formula; space group; method; result; expt.
Pr9In3N2; P-3m1; DFT-r2SCAN; formation energy -0.8 eV per atom; -
Ca26Mg(O2)27; I4/mmm; DFT-r2SCAN; average volume per atom 12 A^3/atom; -
double perovskite LaMgNaO6W; C2/m; DFT-r2SCAN; average volume per atom 12 A^3/atom; volume = 12.05 Å³/atom (diffraction)
double perovskite CrNbO6Sr2; -; DFT-r2SCAN; average volume per atom 12 A^3/atom; -